Calculated properties

Task: estimate the DFT (PBEsol) result for ordered Si0.5Ge0.25Sn0.25 (No. 160) (under -2.4% of biaxial strain in the (0001) plane).
Answer: lattice constant a 3.966 Å and lattice constant c 20.36 Å

Q: What does DFT (r2SCAN) give for KPt2S3 (No. 166)?
A: The lattice constant a is 7.089 Å and the lattice constant c is 19.19 Å.
Experiment gives it a = 7.01, c = 19.14 Å (diffraction).

Q: What does DFT (PBEsol) give for CoNiO2 (No. 166) (remark: not the ground state)?
A: The lattice constant a is 2.852 Å and the lattice constant c is 15.04 Å.

Q: What does DFT (PBEsol) give for Sc2ZrAs2Se2 (No. 47)?
A: The lattice constant a is 5.335 Å, the lattice constant b is 5.352 Å and the lattice constant c is 5.365 Å.